[r2SCAN+rVV10] C10H9BrO5 (space group P-1, triclinic): heat of formation = -0.33 eV atom⁻¹
[r2SCAN+rVV10] C2H4AlCl4Cu (space group Pna21, orthorhombic): heat of formation = -0.77 eV atom⁻¹
[r²SCAN] ScFe3B4 (space group Cmcm): heat of formation = -0.32 eV atom⁻¹
[r²SCAN] PdAuSi (space group F-43m): heat of formation = -0.27 eV atom⁻¹
[r²SCAN] Ba7Ag2Au2 (space group Imm2, orthorhombic): heat of formation = -0.37 eV atom⁻¹
[r2SCAN+rVV10] Cs4InSbBr12 (space group P4/mmm, tetragonal): heat of formation = -1.39 eV atom⁻¹
[r2SCAN+rVV10] Cs2Pb2NpS6 (space group C2/m): heat of formation = -1.15 eV atom⁻¹
[r²SCAN] CuAuIn2S4 (space group Fmm2, orthorhombic): heat of formation = -0.54 eV atom⁻¹
[r²SCAN] Sc2TiNi2 (space group P4/mbm, tetragonal): heat of formation = -0.32 eV atom⁻¹
[r²SCAN] YPdCu4 (space group F-43m, cubic): heat of formation = -0.35 eV atom⁻¹
[r²SCAN] NiPd2Cu3 (space group P4/mmm, tetragonal): heat of formation = -0.04 eV atom⁻¹
[r2SCAN+U] Mn2OF3 (space group C2/m): heat of formation = -2.63 eV atom⁻¹
[r2SCAN+rVV10] CsRbNpBr6 (space group P-31c): heat of formation = -1.83 eV atom⁻¹
[r²SCAN] TiCuGaGe (space group P4/nmm): heat of formation = -0.34 eV atom⁻¹
[r2SCAN+U] Ba4Pu3MoO12 (space group P-1): heat of formation = -3.16 eV atom⁻¹
[r²SCAN] ScCo4Au (space group F-43m): heat of formation = -0.18 eV atom⁻¹
[r²SCAN] Ag2Au8Ge (space group P4/mmm, tetragonal): heat of formation = 0.00 eV atom⁻¹
[r2SCAN+rVV10] C16H8O9Sn3 (space group P-1): heat of formation = -0.55 eV atom⁻¹
[r²SCAN] RhSbSe (space group Pca21, orthorhombic): heat of formation = -0.64 eV atom⁻¹
[r2SCAN+rVV10] CePrGeBr2 (space group P3m1): heat of formation = -1.65 eV atom⁻¹
[r2SCAN+U] Ra3Mn2IrO9 (space group R-3m, rhombohedral): heat of formation = -2.23 eV atom⁻¹
[r²SCAN] Hf3Ru4In (space group R-3m): heat of formation = -0.71 eV atom⁻¹
[r2SCAN+rVV10] Ba2HgBiAs (space group Cmc21, orthorhombic): heat of formation = -1.00 eV atom⁻¹
[r²SCAN] AlBO3 (space group Pnma, orthorhombic): heat of formation = -2.91 eV atom⁻¹
[r²SCAN] YbCo4P12 (space group Im-3): heat of formation = -0.56 eV atom⁻¹
[r²SCAN] cubic Ca4Al6O12(SO4): heat of formation = -3.07 eV atom⁻¹ [measured: Ca4Al6O12(SO4) (mainly orthorhombic ye'elimite with minor cubic polymorph, Pcc2): formation enthalpy -8524 kJ/mol (powder, 298.15 K)]
[r²SCAN] Y3PtIn3Sn2 (space group P-62m, hexagonal): heat of formation = -0.79 eV atom⁻¹
[r²SCAN] K3Tl2PtO6 (space group C2/m, monoclinic): heat of formation = -1.10 eV atom⁻¹
[r2SCAN+rVV10] YNpCl6 (space group C2): heat of formation = -2.53 eV atom⁻¹
[r²SCAN] AgRhS2 (space group P3m1, trigonal): heat of formation = -0.41 eV atom⁻¹
[r2SCAN+rVV10] K2Pd3ThS6 (space group Fmmm, orthorhombic): heat of formation = -1.21 eV atom⁻¹
[r²SCAN] CsTlPb (space group Cm, monoclinic): heat of formation = -0.26 eV atom⁻¹